First-principles data

Experimentally, Al0.75Ga0.25N (alloy, wurtzite, P63mc) has a band gap of 5.25 eV (film, 300 K, deep-UV photoluminescence). At the hybrid DFT (HSE06) level, GaAl3N4 (R3m) (-1% biaxial strain in the (0001) plane) shows a calculated band gap E$_g$ of 4.13 eV. According to DFT (PBEsol), CuScCl4 (I-4) (remark: doubtful: it relaxed to a cell whose proportions differ from the given one's by over 8%) has an atomic volume of 26.0 Å³/atom. Experimentally, CaNb2O6 (Pbcn) has a formation enthalpy of -2664 kJ/mol (powder, 298.15 K). According to BEEF-vdW, CaNb$_2$O$_6$ (#12) has a ΔH$_f$ of -2.96 eV/atom. At the DFT (PBEsol) level, Pd2InF8 (C2/m) (+1% uniaxial strain along [010], other dimensions held) (remark: without LO-TO splitting) shows a highest-frequency Γ mode without LO–TO splitting of 578 cm⁻¹. According to TPSS, HfIrCoAl (#216) has a calculated band gap E$_g$ of 0.00 eV. At the evGW@r²SCAN level, Sn$_2$PtS$_4$Se$_2$ (#12) (-1% biaxial strain in the (100) plane) shows a calculated band gap E$_g$ of 1.62 eV. At the PET-MAD-S 1.6 (machine-learned potential) level, Rb$_2$InSbTe$_4$ (#10) (remark: without LO-TO splitting) shows a highest-frequency Γ mode without LO–TO splitting of 148 cm⁻¹. Measurements on GaTaO4 (P2/c) find a = 4.594, b = 5.572, c = 4.968 Å (powder XRD, on the paper's own axes). At the hybrid DFT (HSE06) level, wolframite-type GaTaO$_4$ (#13) shows a lattice parameter a of 4.596 angstrom, a unit-cell edge length b of 5.572 angstrom, a c-axis length of 4.963 angstrom, a calculated density of 8.221 g/cm^3, an average distance from each atom to its closest neighbor of 1.927 angstrom and a β angle of the conventional unit cell of 90.40 degrees.